Calculated properties

1. Cu1 La1 O3 in Pbcm, No. 57: r²SCAN volume 14 Å³ per atom; vs measured: Cu1 La1 O3 (P4/mmm): volume = 11.59 Å³/atom (diffraction)